Compound; Space group; System; experiment; Functional; Volume per atom [Å3/atom]
Ag3TaS3Se; R3m, no. 160; -; -; r2SCAN+SOC; 28.5
PtNiGeSi; Pmc2_1, no. 26; -; -; r2SCAN+rVV10; 14.1
ZrMoSn2S8; C2/m; -; -; PET-MAD-S 1.6 (machine-learned potential); 23.3
ordered Al0.75In0.25Te; Pm-3m, no. 221; -; -; PET-OMAD-S (machine-learned potential); 25.5
Ac2S2Te; P-3m1, no. 164; -; -; GGA-PBEsol; 32.1
AuZn2AlTe4; I-42m; -; -; rev-vdW-DF2; 30.2
W3Cr5; P4/mmm, no. 123; -; -; HSE; 13.0
Nb2Mo3Al; R-3m, no. 166; -; -; GGA-PBEsol; 16.4
Pt2Ag5; C2/m, no. 12; -; -; EAM (force field); 15.9
ordered In0.5Ga0.5P0.5Sb0.5; R3m, no. 160; -; -; r²SCAN; 27.5
ordered Cs0.5Rb0.5LiSe; P4mm, no. 99; -; -; r²SCAN; 28.0
Ta4Nb3; R-3m, no. 166; -; -; GGA-PBEsol; 17.6
Ti3PbB; Pm-3m, no. 221; -; -; mBEEF; 16.2
LaSc3N4; P-43m, no. 215; -; -; PET-MAD-S 1.6+D3(BJ) (machine-learned potential); 15.9
PdNiO2; R-3m, no. 166; +1% biaxial strain parallel to (0001); -; WC; 10.6
Sn2CSi5; P-42m, no. 111; -; -; r²SCAN; 20.2
Sr3VAsO8; R3m; -; -; r²SCAN; 14.0
Rb2LiBi; Cmcm, no. 63; -; -; HSE; 41.6
Pb2GeSn; R-3m; -; -; HSE; 35.1
TeO2; C2, no. 5; -; TeO2 (P41212): volume = 14.70 Å³/atom (diffraction); GGA-PBEsol; 15.1
Pd3Ag; Cmmm, no. 65; -; -; r2SCAN+D3(BJ); 15.1
Ba4Pt2ZnCuSb4; Imm2, no. 44; uniaxial strain ε = -1% along [001]; -; r2SCAN+D3(BJ)-ATM; 29.5
BiAlPAs; Cc; -; -; HSE; 25.1
Ta2NbVN4; Pmm2; -; -; TM; 10.3